Crystal; Symmetry; Case; Method; Remark; Result; lab value
rhombohedral Ag3AuIn; R3m; -0.75% biaxial strain in the (0001) plane; GGA-PBEsol; doubtful; "N(E) within ~0.2 eV of EF 0.324 states/eV per atom; strain energy 0.905 meV per atom"; -
NaTiO2; R3m; -; GGA-PBEsol; -; "N(E) within ~0.2 eV of EF 0.451 states/eV per atom; mean Fermi speed 3.434 10⁵ m/s"; -
ZrTaW2N4; P2/m; at 2.5 GPa; r²SCAN; -; N(E) within ~0.2 eV of EF 0.484 states/eV per atom; -
tetragonal BaGeMn; P4/nmm; -1.6% biaxial strain in the (001) plane; GGA-PBE; -; "N(E) within ~0.2 eV of EF 0.559 states/eV per atom; maximum spin magnetic moment on a single atom 3.350 Bohr magnetons; strain energy 2.293 meV per atom; mean in-plane normal stress in the tension-positive convention -0.729 GPa"; unstrained BaGeMn (P4/nmm): ordered moment 3.7 μB (for Mn, by neutron diffraction)
hexagonal STi; P6_3/mmc; +2.25% biaxial strain in the (0001) plane; GGA-PBEsol; -; "N(E) within ~0.2 eV of EF 0.694 states/eV per atom; mean Fermi speed 2.775 10⁵ m/s; strain energy 10.05 meV per atom; mean in-plane normal stress in the tension-positive convention 4.982 GPa"; -
orthorhombic ordered Ta0.75Nb0.25C; Cmmm; +3% uniaxial strain along [001], other dimensions held; GGA-PBE; -; "N(E) within ~0.2 eV of EF 0.338 states/eV per atom; stress along the uniaxial loading direction (positive for tension) 16.07 GPa"; -
hexagonal AlTi; P-6m2; -; rSCAN; -; "N(E) within ~0.2 eV of EF 1.167 states/eV per atom; mean Fermi speed 3.105 10⁵ m/s"; -
Bi; P4/nmm; at 4.5 GPa; GGA-PBE; -; "N(E) within ~0.2 eV of EF 0.521 states/eV per atom; mean Fermi speed 13.69 10⁵ m/s"; -
tetragonal Al2CFe6; P4/mmm; -; r²SCAN; -; "N(E) within ~0.2 eV of EF 0.622 states/eV per atom; spin polarization near the Fermi level -12.87 %; maximum spin magnetic moment on a single atom 2.572 Bohr magnetons"; -
tetragonal Mo2Ni; I4/mmm; on the lattice of TiMo2; GGA-PBEsol; -; "N(E) within ~0.2 eV of EF 1.630 states/eV per atom; Drude ħω_p (rms average over x, y and z) 4.161 eV; Drude ħω_p (ab-plane component) 4.034 eV; free-carrier plasma energy in the c direction 4.403 eV; ρ × λ (directional average) 8.581 10⁻¹⁶ Ω m²; bulk resistivity × MFP, basal plane 8.366 10⁻¹⁶ Ω m²"; -
tetragonal ordered Mg0.5Zn2.5Sb2; P-42m; at 1.5 GPa; LDA; doubtful; N(E) within ~0.2 eV of EF 0.203 states/eV per atom; -
Ti2VCu3; P3m1; at 6 GPa; LDA; -; N(E) within ~0.2 eV of EF 0.830 states/eV per atom; -